{"formula": "Ti2Fe3Co8Si3", "sg": "P4/mmm", "xc": "r²SCAN", "total magnetic moment per atom [μB/atom]": 1.24}
{"formula": "AuCd-type MoPt", "xc": "r²SCAN", "total magnetic moment per atom [μB/atom]": 0.00}
{"formula": "Mg9Zn2As4Te5", "sg": "R-3m", "xc": "DD-r2SCANH with spin-orbit coupling", "energy by which the lowest direct gap exceeds the band gap with the DD-r2SCANH functional [eV]": 0.50}
{"formula": "AgCuZnSiS4", "sg": "Pc", "case": "(010) surface, sites: 1", "xc": "RPA, on RPBE's structures", "CO adsorption energy (RPA) [eV]": -0.35}
{"formula": "mullite-type Bi2Ga4O9", "measured": "band gap 2.75 eV (powder)", "xc": "HSE", "calculated band gap E_g [eV]": 4.25}
{"formula": "Ba4In7AlTe16", "sg": "Pm", "xc": "r2SCAN+rVV10", "calculated direct gap E_g^dir [eV]": 1.61}
{"formula": "YPt2Sn", "sg": "P63/mmc", "xc": "r²SCAN", "bulk modulus K [GPa]": 141}
{"formula": "ScMg5", "sg": "Cmmm", "xc": "r²SCAN", "mass density [g/cm^3]": 2.03, "formation energy with respect to competing phases [meV/atom]": 9, "E_coh per atom [eV per atom]": 2.11, "total DOS at the Fermi energy [per eV per atom]": 0.56}
{"formula": "SrRhAl2", "sg": "Cmcm", "xc": "r²SCAN", "bulk modulus K [GPa]": 60}
{"formula": "Cu3Te4", "sg": "P-3m1", "xc": "r2SCAN+rVV10", "formation energy [eV per atom]": 0.05}
{"formula": "BiSc2O2", "sg": "I4/mmm", "xc": "r²SCAN", "atomic volume [A^3/atom]": 17.1}
{"formula": "Ba3SiO5", "sg": "I4/mcm", "xc": "r²SCAN", "total magnetic moment per atom [μB/atom]": 0.00}
{"formula": "YAg8Al4", "sg": "I4/mmm", "case": "neutral aluminum vacancy (V_Al)", "xc": "r²SCAN", "change in net magnetic moment per vacancy [Bohr magnetons]": 0.00}
{"formula": "AgIn3As2Se2", "sg": "P-4m2", "xc": "HSEsol", "atomic volume [A^3/atom]": 27.4}
{"formula": "BiGeBO5", "sg": "P31", "xc": "r²SCAN", "formation energy [eV per atom]": -1.89}
{"formula": "HoGaO3", "sg": "Pnma", "xc": "r²SCAN", "bulk modulus K [GPa]": 206}